DFT results

Crystal	Space group	Case	Method	Remark	Average volume per atom [Å3/atom]	observed
LiSbO2	P4/nmm	-	DFT-r2SCAN	-	13.2	-
TiNb4	I4/m	at 3 GPa	PET-OMat-S (machine-learned potential)	-	17.7	-
orthorhombic Cr4FeCoAl6	#38	-	PET-OMat-S (machine-learned potential)	not the ground state	13.1	-
rhombohedral Cs4RbCuSb2	#166	-1% uniaxial strain along [1-100]	DFT-r2SCAN	-	44.3	-
orthorhombic Ge2N2O	#44	+1% biaxial strain in the (100) plane	DFT-PBEsol	-	14.1	unstrained Ge2N2O (Cmc21): volume 13.68 Å³/atom (diffraction)
hexagonal ordered TiP0.5Sb0.5	#194	+2% uniaxial strain along [11-20]	LAK	-	18.7	-
hexagonal LaCmBr3Cl3	#174	-1.5% uniaxial strain along [11-20]	DFT-PBEsol	-	26.7	-
monoclinic C5H10N2Te2	#15	at 6 GPa	rVV10	-	8.7	-